compound  space group  lab value  method  formation energy [eV/atom]
Ba1 Ce2 N5 Np1  Immm, No. 71  -  r²SCAN  -1.4
Pd8 Sc2 Si1  Immm, No. 71  -  r²SCAN  -0.7
Br2 Ca1 O1  Cm, No. 8  -  r²SCAN  -1.7
Sc8Ru2Al  Imm2  -  r²SCAN  -0.3
Cs1 Cu2 K3 P2  Pm, No. 6  -  r²SCAN+rVV10  -0.4
C24H22CoN8O4S2  P-1, No. 2  -  r²SCAN+rVV10  -0.2
Ca2Ga5Ge  Cmcm  -  r²SCAN  -0.5
Li10 Mg4 O9  P4_2/nmc, No. 137  -  r²SCAN  -2.3
Si5 Yb3  P-62m, No. 189  formation enthalpy -330 kJ/mol (298 K, Knudsen effusion mass spectrometry and weight loss)  r²SCAN  -0.6
Hf1 N2 Zn1  R-3m, No. 166  -  r²SCAN  -1.1
kappa-Hf9Mo4As  -  -  r²SCAN  -0.3
digallium pentatelluride  Cmc2_1, No. 36  -  r²SCAN+rVV10  -0.3
Ag1 Au3 Bi4 Sr2  P-4m2, No. 115  -  r²SCAN+rVV10  -0.4
C4H6Ag2F6O7S2  P-1, No. 2  -  r²SCAN+rVV10  -1.0
Mo9 O26  P2/c, No. 13  Mo9 O26 (phase not stated): formation enthalpy -6585.8 kJ/mol (298 K)  r²SCAN+U  -1.9
La5 Se8 Sr1  I-4, No. 82  -  r²SCAN+rVV10  -2.4
B1 F3 Fe3 O3  P6_3/m, No. 176  -  r²SCAN+U  -2.3
Mn1 Pd7  Cmmm, No. 65  -  r²SCAN  -0.2
FeAl2Br8  C2/m  -  r²SCAN+U+rVV10  -1.1
Y4IrTe2S  P2/m  -  r²SCAN+rVV10  -1.6
Ni1 O8 P2 Te1  P2_1/m, No. 11  -  r²SCAN+U  -1.9
CsNp2Se6  C2/m  -  r²SCAN+rVV10  -1.4
Nb2Ir2GaSb  I-42d  -  r²SCAN  -0.7
Cs3 Er2 La1 Se6  C2/m, No. 12  -  r²SCAN+rVV10  -2.0